Computed values

Within PET-OMat-S (machine-learned potential), Sc₂TaNbN₄ (P3m1) is found to have a volume of 11.0 Å³ per atom.
Within DFT-r2SCAN, Ag₂InSn (Cmmm) (biaxial ε∥ = -2%, (010) plane) is found to have a volume of 20.7 Å³ per atom.
Within DFT-r2SCAN, TiWO₅ (Pmm2) (+1.6% uniaxial strain parallel to [010]) is found to have a volume of 13.3 Å³ per atom.
Within DFT-PBE, Al₃GaSb₂As₂ (Fmm2) (biaxial ε∥ = -0.8%, (001) plane) is found to have a volume of 26.6 Å³ per atom.
Within r2SCAN+rVV10, NiAs₂O₆ (P3̄1m) is found to have a volume of 9.6 Å³ per atom.
Li₂BaGa₂ (I4/mmm) was studied in PET-OMAD-S (machine-learned potential), where its volume equals 23.2 Å³ per atom.
Within DFT-PBE, PdNiSi₂ (P2₁) (biaxial ε∥ = -0.5%, (010) plane) is found to have a volume of 13.1 Å³ per atom.
Within PBE+U, K2CoAs2O7 (P-421m) is found to have a volume of 17.1 Å³ per atom.
CsNaTe (P4/nmm) was studied in DFT-PBEsol, where its volume equals 39.0 Å³ per atom.
Within DFT-PBE, W₂SiN (P4/mmm) is found to have a volume of 13.2 Å³ per atom.
PbSb2O6-type calcium metaantimonate (P3̄1m) was studied in DFT-PBEsol, where its volume equals 13.4 Å³ per atom. Experimentally, it has a volume of 13.27 Å³/atom (294 K, diffraction).
wurtzite zinc oxide was studied in revPBE+D3(BJ), where its volume equals 12.1 Å³ per atom. Experiment gives it a volume of 11.90 Å³/atom (293 K, diffraction).
Within SevenNet-0 (machine-learned potential), NbTaSi4 (Pmma) is found to have a volume of 15.1 Å³ per atom.
KSbN₂O₈ (R3̄) (biaxial ε∥ = +3%, (0001) plane) was studied in PET-OMat-S (machine-learned potential), where its volume equals 12.6 Å³ per atom.
Pb₄SnSeTe₄ (Imm2) (+1.2% uniaxial strain parallel to [001]) was studied in DFT-PBE, where its volume equals 34.2 Å³ per atom.
Within MACE-MPA-0 (machine-learned potential), ordered Ge₀.₅Si₀.₅O₂ (I4̄) is found to have a volume of 16.3 Å³ per atom.